First-principles data

1. Sc5Co4Pd [P4/mmm], -3% biaxial strain in the (001) plane: HSE06 density of states within about 0.2 eV of the Fermi energy 0.196 states/eV per atom
2. Cl6PuRb2 [P-3m1, trigonal]: PBEsol (remark: doubtful) directional harmonic mean hole mass ⟨1/m_h*⟩⁻¹ 4.914 mₑ
3. AuMgY2 [Fm-3m, cubic], +2% (111) biaxial strain: mBEEF volume per atom 25.4 A^3/atom
4. B4N2PSb [Cm, monoclinic], -3% (100) biaxial strain: GFN1-xTB (tight binding) density of states within about 0.2 eV of the Fermi energy 0.088 states/eV per atom, energy relative to the unstrained structure 24.41 meV/atom, direction-averaged in-plane stress σ_ip (positive for tension) -12.53 GPa
5. Al2BeP2 [P6_3/mmc, hexagonal]: HSE06 E_f -0.12 eV/atom
6. Al5TaTi4 [P4/mmm, tetragonal], -1.6% (001) biaxial strain: PBEsol volume per atom 15.6 A^3/atom
7. CaS2Sn [Fd-3m, cubic]: mBEEF computed bandgap 2.19 eV
8. Sr2YInTe4 [P2/m]: r²SCAN ρ_calc 5.202 g/cm³, average nearest-neighbor distance ⟨d_NN⟩ 3.203 Å, a-axis lattice constant 7.864 Å, lattice constant b 4.630 Å, c-axis lattice parameter 8.231 Å, β (conventional cell) 108.7 °
9. GdSe2Tl [R-3m, rhombohedral]: WC largest on-site spin moment 6.925 μB
10. Ag3AsO4 [R3c, rhombohedral]: CAM-B3LYP computed bandgap 4.48 eV [experiment: Ag3AsO4 (P-43n): band gap = 1.55 eV (powder, diffuse reflectance)]
11. AgHg3Nb6 [Amm2, orthorhombic]: PET-OMat-S (machine-learned potential) volume per atom 19.3 A^3/atom
12. TaCu [R-3m]: HSE12s (remark: doubtful: it includes the strain energy of another functional's geometry) total energy with respect to the CsCl structure type 91.18 meV/atom
13. AgInSe2 [P3m1, trigonal]: LDA (remark: doubtful: the average over energy may be far from the value at the Fermi level itself, and can even change the other way) density of states within about 0.2 eV of the Fermi energy 0.192 states/eV per atom
14. GePtTi [P4/nmm, tetragonal], +1.5% (001) biaxial strain: rMS-RPBEl volume per atom 18.7 A^3/atom
15. Al2Ga2N7Y3 [R3m, rhombohedral]: r2SCAN+SOC directional harmonic mean hole mass ⟨1/m_h*⟩⁻¹ 0.504 mₑ
16. Ga2Ge3Hf5 [R-3m, rhombohedral]: r²SCAN density of states within about 0.2 eV of the Fermi energy 0.384 states/eV per atom
17. WZr8 [I4/mmm, tetragonal]: r²SCAN volume per atom 22.2 A^3/atom
18. ordered Hf0.75Zr0.25S2 [R-3m, rhombohedral], +3.6% [1-100] uniaxial strain: HSE06+D3 computed lowest direct bandgap 1.842 eV, directional harmonic mean hole mass ⟨1/m_h*⟩⁻¹ 0.383 mₑ, energy relative to the unstrained structure 11.91 meV/atom, tension-positive uniaxial stress 4.586 GPa
19. A15 SiV3, uniaxial strain ∥ [110]: +1%, transverse dimensions constant: CHGNet 0.3.0 (machine-learned potential) energy relative to the unstrained structure 0.870 meV/atom, tension-positive uniaxial stress 2.380 GPa
20. La6AgAuO12 [C2/m], -1.5% biaxial strain in the (001) plane: r²SCAN energy relative to the unstrained structure 5.959 meV/atom, direction-averaged in-plane stress σ_ip (positive for tension) -3.989 GPa
21. Ag2Al6Cu [Immm, orthorhombic]: r²SCAN volume per atom 17.5 A^3/atom
22. ordered Cd0.25Zn0.75O [R-3m, rhombohedral], +2% (0001) biaxial strain: r²SCAN a-axis lattice constant 3.156 Å, c-axis lattice parameter 30.13 Å, ρ_calc 7.141 g/cm³, average nearest-neighbor distance ⟨d_NN⟩ 2.190 Å, distance from cadmium to the closest atom in its first coordination shell 2.340 Å, maximum first-shell bond length around cadmium 2.340 Å
23. NiV4 [Fmmm, orthorhombic], 12 GPa: r²SCAN bulk modulus B 247 GPa
24. IrRu3Zr2 [R-3m, rhombohedral]: N12 computed bandgap 0.00 eV